Computed values

In substituting for Al in AlGaO3 (P-1) (1 in 6) was studied in GGA-PBEsol, where its unit cell dimension a equals 3.040 Å, its b equals 5.798 Å, its c equals 6.276 Å, its ⟨dNN⟩ (dopant site, 4-fold coordination) equals 2.015 Å and its relative change in volume per atom equals 3.259 %. MnFe3 (P-6m2, no. 187) was studied in GGA-PBEsol, where its unit cell dimension a equals 2.447 Å, its c equals 7.754 Å, its density equals 9.190 g/cm³, its mean nearest-neighbour (NN) spacing equals 2.397 Å and its minimum interatomic distance equals 2.396 Å. Pt3Ge (C2/m, no. 12) was studied in GGA-PBEsol, where its unit cell dimension a equals 7.828 Å, its b equals 7.819 Å, its c equals 5.482 Å, its density equals 18.11 g/cm³, its mean nearest-neighbour (NN) spacing equals 2.498 Å and its lattice angle β of the conventional cell equals 134.0 deg. Within r²SCAN+rVV10, SnGe2Sb2Te6 (Cm) is found to have a unit cell dimension a of 7.360 Å, a b of 4.254 Å and a c of 21.64 Å. The point defect C_N (site 3 of 5) in Ga6N5P (Cm, no. 8) (1 in every 10 substituted) was studied in r2SCAN meta-GGA, where its unit cell dimension a equals 17.42 Å, its b equals 3.218 Å, its c equals 5.422 Å, its ⟨dNN⟩ (dopant site, 4-fold coordination) equals 1.959 Å and its relative change in volume per atom equals 0.199 %. Co3Cu (Pm-3m, no. 221) was studied in GGA-PBE, where its unit cell dimension a equals 3.550 Å, its density equals 8.921 g/cm³, its mean nearest-neighbour (NN) spacing equals 2.510 Å and its minimum interatomic distance equals 2.510 Å. In substituting for Al (next to 8 Al and 4 Cu) in Al2Cu (P2/m) (1 in 24) was studied in GGA-PBEsol, where its unit cell dimension a equals 4.750 Å, its b equals 2.785 Å, its c equals 6.551 Å, its ⟨dNN⟩ (dopant site, 12-fold coordination) equals 2.790 Å and its relative change in volume per atom equals 1.647 %. Within GGA-PBE, a nanosheet of Ge2AsP is found to have a unit cell dimension a of 3.734 Å, a b of 21.83 Å and a distance between the outermost atomic planes of 5.040 Å. Within GGA-PBE, C substituting for N (next to 2 In and 4 Sc) in Sc4InN5 (C2/m) (1 in 15) is found to have a unit cell dimension a of 10.66 Å, a b of 3.231 Å, a c of 7.889 Å, a ⟨dNN⟩ (dopant site, 6-fold coordination) of 2.285 Å and a relative change in volume per atom of 0.830 %. CuGaI4 (I-4, no. 82) was studied in GGA-PBE, where its unit cell dimension a equals 6.623 Å and its c equals 11.41 Å. When it is measured, a = 6.123, c = 11.497 Å (diffraction). Within r2SCAN meta-GGA, the point defect Cd_Al (site 2 of 4) in InAl2N3 (P3m1, no. 156) (1 in every 12 substituted) is found to have a unit cell dimension a of 3.280 Å, a c of 15.92 Å, a ⟨dNN⟩ (dopant site, 4-fold coordination) of 2.241 Å and a relative change in volume per atom of 2.533 %. Within GGA-PBEsol, HfSi2 (Fddd) is found to have a unit cell dimension a of 5.002 Å, a b of 8.509 Å, a c of 8.871 Å, a density of 8.257 g/cm³, a mean nearest-neighbour (NN) spacing of 2.623 Å and a minimum interatomic distance of 2.601 Å. Measurements on HfSi2 (orthorhombic, Cmcm) find a density of 8.03 g/cm³ (theoretical (X-ray) density). Within GGA-PBE, the point defect O_N in Zr4C3N (R-3m, no. 166) (1 in every 4 substituted) is found to have a unit cell dimension a of 3.317 Å, a c of 32.40 Å, a ⟨dNN⟩ (dopant site, 6-fold coordination) of 2.402 Å and a relative change in volume per atom of 0.153 %. TaNbAsP (Imm2, no. 44) was studied in DFT-LDA, where its unit cell dimension a equals 3.332 Å, its b equals 3.388 Å, its c equals 11.39 Å, its density equals 9.811 g/cm³, its mean nearest-neighbour (NN) spacing equals 2.528 Å and its minimum interatomic distance equals 2.502 Å. Within r2SCAN meta-GGA, the point defect Ta_Nb in NbS (P-6m2, no. 187) (Ta doping level: 25%) is found to have a unit cell dimension a of 3.292 Å, a c of 3.312 Å, a ⟨dNN⟩ (dopant site, 6-fold coordination) of 2.517 Å and a relative change in volume per atom of -0.337 %. ScGaN2 (P3m1, no. 156) was studied in r2SCAN meta-GGA, where its unit cell dimension a equals 3.373 Å, its c equals 5.266 Å, its density equals 4.568 g/cm³, its mean nearest-neighbour (NN) spacing equals 1.990 Å and its minimum interatomic distance equals 1.946 Å. Within PBE+D3(BJ), the point defect Cl_Se (next to 3 Mo) in WMoSe4 (P-6m2, no. 187) (-1.6% (0001) epitaxial strain, dopant fraction 1/16) is found to have a unit cell dimension a of 3.227 Å, a c of 12.80 Å, a ⟨dNN⟩ (dopant site, 3-fold coordination) of 2.486 Å and a relative change in volume per atom of -0.270 %. The point defect Br_Cl in CsKHCl (P4mm, no. 99) (1 in every 8 substituted) was studied in GGA-PBEsol, where its unit cell dimension a equals 4.362 Å, its c equals 6.934 Å, its ⟨dNN⟩ (dopant site, 6-fold coordination) equals 3.309 Å and its relative change in volume per atom equals 1.326 %. HfTiSi4 (F222, no. 22) was studied in GGA-PBE, where its unit cell dimension a equals 4.941 Å, its b equals 8.472 Å, its c equals 8.752 Å, its density equals 6.141 g/cm³, its mean nearest-neighbour (NN) spacing equals 2.594 Å and its minimum interatomic distance equals 2.577 Å. Within r2SCAN meta-GGA, Au substituting for Zn in NaZnSb (P4/nmm) (1 in 8) is found to have a unit cell dimension a of 4.391 Å, a c of 7.488 Å, a ⟨dNN⟩ (dopant site, 4-fold coordination) of 2.837 Å and a relative change in volume per atom of -0.515 %. P substituting for C (site 1 of 6) in NbSiC2 (P3m1) (1 in 18) was studied in GGA-PBE, where its unit cell dimension a equals 3.255 Å, its c equals 16.62 Å, its ⟨dNN⟩ (dopant site, 4-fold coordination) equals 2.247 Å and its relative change in volume per atom equals 2.874 %. Hg2Zn3S4Se (R3m, no. 160) was studied in r2SCAN meta-GGA, where its unit cell dimension a equals 3.979 Å, its c equals 49.57 Å, its density equals 5.896 g/cm³, its mean nearest-neighbour (NN) spacing equals 2.410 Å and its minimum interatomic distance equals 2.309 Å. The point defect Mg_Li in ilmenite-type LiNbO3 (R-3, no. 148) (1 in every 8 substituted) was studied in GGA-PBEsol, where its unit cell dimension a equals 5.191 Å, its c equals 14.12 Å, its ⟨dNN⟩ (dopant site, 6-fold coordination) equals 2.117 Å and its relative change in volume per atom equals -0.395 %. Within GGA-PBEsol, the point defect O_N (site 3 of 3) in Hf4Nb2CN5 (P-3m1, no. 164) (O doping level: 20%) is found to have a unit cell dimension a of 3.069 Å, a c of 16.45 Å, a ⟨dNN⟩ (dopant site, 6-fold coordination) of 2.274 Å and a relative change in volume per atom of 0.245 %. The point defect Sr_K in KCuTiN2 (P-4m2, no. 115) (Sr doping level: 25%) was studied in GGA-PBEsol, where its unit cell dimension a equals 3.565 Å, its c equals 5.984 Å, its ⟨dNN⟩ (dopant site, 6-fold coordination) equals 2.773 Å and its relative change in volume per atom equals -1.612 %. A sheet of WReS4 was studied in DFT-LDA, where its unit cell dimension a equals 3.064 Å, its b equals 5.403 Å, its mean nearest-neighbour (NN) spacing equals 2.367 Å, its distance between the outermost atomic planes equals 3.287 Å and its mean Re–neighbor distance (6 nearest neighbors) equals 2.373 Å. Within GGA-PBEsol, Ba2LaTaO6 (C2/m, no. 12) is found to have a unit cell dimension a of 10.45 Å, a b of 6.045 Å, a c of 6.131 Å, a density of 7.237 g/cm³, a mean nearest-neighbour (NN) spacing of 2.169 Å and a lattice angle β of the conventional cell of 125.1 deg. Within PBE+D3(BJ), GaBNP (P-6m2, no. 187) is found to have a unit cell dimension a of 3.199 Å and a c of 6.719 Å. The point defect C_N in Ti2NBr (P-6m2, no. 187) (at a (0001) biaxial strain of -1% (ordered structure's axes), site fraction 1/9) was studied in GGA-PBEsol, where its unit cell dimension a equals 3.035 Å, its c equals 6.499 Å, its ⟨dNN⟩ (dopant site, 6-fold coordination) equals 2.175 Å and its relative change in volume per atom equals 0.123 %. The point defect I_S in antifluorite Rb2S (Fm-3m, no. 225) (I doping level: 6.25%) was studied in GGA-PBEsol, where its unit cell dimension a equals 7.741 Å, its ⟨dNN⟩ (dopant site, 8-fold coordination) equals 3.646 Å and its relative change in volume per atom equals 2.989 %. The point defect As_Se in Mg3S2Se (P-3m1, no. 164) (1 in every 4 substituted) was studied in DFT-LDA, where its unit cell dimension a equals 3.668 Å, its c equals 9.178 Å, its ⟨dNN⟩ (dopant site, 6-fold coordination) equals 2.669 Å and its relative change in volume per atom equals 0.136 %. Within GGA-PBEsol, the point defect Br_Se (site 1 of 2) in Zn2SeTe (P2, no. 3) (1 in every 6 substituted) is found to have a unit cell dimension a of 7.068 Å, a b of 4.121 Å, a c of 9.528 Å, a ⟨dNN⟩ (dopant site, 4-fold coordination) of 2.990 Å and a relative change in volume per atom of 2.482 %.